Calculated properties

Formula, Space group, Case, Theory, V/N [Å³/atom], expt.
orthorhombic Bi3AlO6, "Imm2, no. 44", -, MACE-MPA-0 (machine-learned potential), 15, -
tetragonal hafnium dioxide, "P4_2/nmc, no. 137", -, revPBE, 12, HfO2 (P21/c): volume = 11.53 Å³/atom (diffraction)
tetragonal KLaSn2O6, "P4/mmm, no. 123", biaxially strained by -1% in the (110) plane, PBE, 14, -
LaYNi2Se6, P4/mmm, -, PET-MAD-S 1.6 (machine-learned potential), 21, -
Ta3W2Cr3N4, P4mm, at 4 GPa, PBE, 11, -
orthorhombic TiMo3S4Se4, "Pmm2, no. 25", -, r²SCAN+rVV10, 20, -
MnSe, P63/mmc, -0.5% uniaxial strain along [0001], PET-OMat-S (machine-learned potential), 19, unstrained MnSe (P63mc): volume = 24.70 Å³/atom (diffraction)
trigonal MoSeTe, "P3m1, no. 156", -, PET-MAD-S 1.6+D3(BJ) (machine-learned potential), 23, -
cubic AuGa2, "Fm-3m, no. 225", -, PBE, 20, volume = 18.57 Å³/atom (diffraction)
monoclinic TiNbSe2Te2, "Pm, no. 6", -, optB88-vdW, 26, -
C16 Zr2Ni, I4/mcm, -1.5% uniaxial strain along [100], EAM (force field), 18, unstrained Zr2Ni (I4/mcm): volume = 18.47 Å³/atom (diffraction)
monoclinic Cd5MgS6, "Cm, no. 8", -, r2SCAN, 25, -
orthorhombic AlCoPtNi, "Pmmm, no. 47", -2% strain applied along the [001] axis, PBEsol, 12, -
hexagonal WMoS2Se2, "P-6m2, no. 187", biaxially strained by +3% in the (0001) plane, PBE+D3(BJ), 19, -
rhombohedral CdZnSi2O6, "R3, no. 146", +1.5% strain applied along the [1-100] axis, PBEsol, 10, -
half-Heusler YPdBi, F-43m, +2% uniaxial strain along [110], PET-MAD-S 1.6 (machine-learned potential), 25, -
monoclinic Mg3Hg3S4Se2, "Cm, no. 8", -, PBEsol, 21, -
monoclinic CoGe2NiSi4, "Pm, no. 6", -, PBE, 16, -
ZrS, P4/nmm, -, MS2, 18, volume = 19.88 Å³/atom (diffraction)
WC3O8, C2, at 4 GPa, PBEsol, 9, -
rhombohedral ScGa2AlO6, "R3, no. 146", -, PBEsol, 10, -
Cd2HfTiO6, R3, -, PBE, 13, -
rhombohedral Ga5PAs4, "R3m, no. 160", biaxially strained by +1% in the (0001) plane, PBEsol, 22, -
trigonal GaAlPSb, "P3m1, no. 156", -, PET-OMAD-S (machine-learned potential), 24, -
trigonal Al3NAs2, "P3m1, no. 156", -, SCAN, 18, -
orthorhombic WMo2Si6, "C222, no. 21", biaxially strained by +2% in the (010) plane, r2SCAN, 14, -
triclinic Na2VMo2O8, "P-1, no. 2", -, PBE+U, 12, -
monoclinic CdSnSi2O6, "C2/c, no. 15", biaxially strained by +2.4% in the (001) plane, r2SCAN, 13, -
HfZrO4, P-4m2, +1.6% uniaxial strain along [110], LDA, 11, -
tetragonal CaHfCd6, "P4/mmm, no. 123", -0.8% strain applied along the [100] axis, PBEsol, 22, -
trigonal Cr2NiO3, "P-3m1, no. 164", -, PBE, 10, -
tetragonal NbWO5, "I4mm, no. 107", at a pressure of 8 GPa, PET-OMAD-S (machine-learned potential), 17, -